Simulation summary

formula  symmetry  experiment  method  volume [Å³ per atom]
ZrPd2Al5  #139  -  r2SCAN meta-GGA  15.8
C15 HoIr2  -  volume = 17.60 Å³/atom (diffraction)  r2SCAN meta-GGA  17.6